## Ta2VN3 (P-6)
TPSS results
remark: doubtful
DOS within ~0.2 eV of EF: 0.181 states/eV per atom

## rhombohedral Zr3Si3N8 (R3)
HSE06@PBE results
calculated electronic band gap: 3.86 eV

## NiAg2Hg (C2/m), -1.6% biaxial strain in the (100) plane
PBE results
volume: 16.9 Å³ per atom

## PbO, 2D form, +2% biaxial strain in its plane
HSE06@PBE results
VBM depth below vacuum: 5.32 eV

## tetragonal ordered Hf0.5Ti0.5O2 (I-4m2)
PET-OMat-S (machine-learned potential) results
volume: 12.9 Å³ per atom

## tetragonal Co2CuAl2 (I4/mmm)
r2SCAN results
remark: doubtful: it includes the strain energy of another functional's geometry
heat of formation: -0.27 eV/atom

## trigonal Ta4RuS8 (P-3m1), +1.5% biaxial strain in the (0001) plane
LDA (VWN) results
calculated electronic band gap: 0.00 eV

## perovskite-type GdRh3B, -1.2% uniaxial strain along [001]
LDA results
DOS within ~0.2 eV of EF: 0.684 states/eV per atom
spin polarization ratio near the Fermi energy: -0.04 %
largest atomic spin magnetic moment: 6.909 Bohr magnetons

## orthorhombic FeCoB2 (Pmn2_1)
SevenNet-l3i5 (machine-learned potential) results
heat of formation: -0.41 eV/atom

## tetradymite-type Sb2SeTe2, +3.6% uniaxial strain along [0001]
PBE+D3(BJ) results
length of lattice vector a: 4.157 Å
unit-cell parameter c: 30.36 Å
ρ: 6.334 g cm⁻³
average distance from each atom to its closest neighbor: 2.987 Å
min. Se–1NN distance: 3.000 Å
largest Se–ligand distance in the first coordination shell: 3.000 Å
experimental value: unstrained Sb2SeTe2 (rhombohedral tetradymite, R-3m): a = 4.178, c = 29.896 Å (300 K, hexagonal setting, powder XRD)

## trigonal ordered InAs0.5Sb0.5 (P3m1), +2% biaxial strain in the (0001) plane
PBE results
lattice strain perpendicular to the (0001) planes: -0.978 %

## hexagonal TiCoSi (P-62m), -0.5% biaxial strain in the (0001) plane
PBE results
remark: without LO-TO splitting
highest optical phonon frequency at Γ: 437 cm-1